{"compound": "Sr2NaKCl6", "space_group": "R3", "system": "uniaxial strain ε = +1.5% along [11-20]", "method": "HSE06", "mean atomic volume [A^3/atom]": 32}
{"compound": "Ni7Fe", "space_group": "P-6m2", "method": "r2SCAN", "mean atomic volume [A^3/atom]": 11}
{"compound": "GaNi2Ti", "space_group": "P4/mmm", "experiment": "GaNi2Ti (Fm-3m): volume = 12.71 Å³/atom (diffraction)", "method": "MS1", "mean atomic volume [A^3/atom]": 13}
{"compound": "Zn3Pd5", "space_group": "Cmmm", "system": "+1.5% (010) biaxial strain", "method": "PET-MAD-S 1.6 (machine-learned potential)", "mean atomic volume [A^3/atom]": 14}
{"compound": "KMg4PAs2", "space_group": "P4/mmm", "method": "PET-OMAD-S (machine-learned potential)", "mean atomic volume [A^3/atom]": 24}
{"compound": "orthorhombic caesium lead bromide", "space_group": "Pnma", "experiment": "volume = 39.83 Å³/atom (diffraction)", "method": "r2SCAN", "mean atomic volume [A^3/atom]": 38}
{"compound": "Ni3Mn3Fe", "space_group": "R3m", "system": "uniaxial strain ε = +1.6% along [0001]", "method": "r2SCAN", "mean atomic volume [A^3/atom]": 10}
{"compound": "MoW5Ir4Ni2", "space_group": "Cm", "system": "+2.4% biaxial strain in the (001) plane", "method": "PET-OMAD-S (machine-learned potential)", "mean atomic volume [A^3/atom]": 15}
{"compound": "Pt8Sc2P", "space_group": "P4/mmm", "method": "SevenNet-l3i5 (machine-learned potential)", "mean atomic volume [A^3/atom]": 16}
{"compound": "Nb3C4", "space_group": "Immm", "method": "rMS-RPBEl", "mean atomic volume [A^3/atom]": 10}
{"compound": "Hf2Zr2SSe7", "space_group": "P3m1", "system": "-1.5% biaxial strain in the (0001) plane", "method": "r²SCAN+rVV10", "mean atomic volume [A^3/atom]": 24}
{"compound": "Ti3SnC2Se2", "space_group": "P3m1", "system": "at 6 GPa", "method": "N12", "mean atomic volume [A^3/atom]": 14}
{"compound": "AlIrO4", "space_group": "Pmmm", "system": "Pmmm-type order, 0% pairs of dissimilar atoms", "method": "PBEsol", "mean atomic volume [A^3/atom]": 10}
{"compound": "Hg3Zn2S5", "space_group": "R3m", "system": "+2% biaxial strain in the (11-20) plane", "method": "r2SCAN", "mean atomic volume [A^3/atom]": 24}
{"compound": "BiYLa2O4Te2", "space_group": "Amm2", "system": "uniaxial strain ε = -1% along [010]", "method": "PBEsol", "mean atomic volume [A^3/atom]": 20}
{"compound": "Sn2Mo3V3", "space_group": "R-3", "method": "HSE06", "mean atomic volume [A^3/atom]": 15}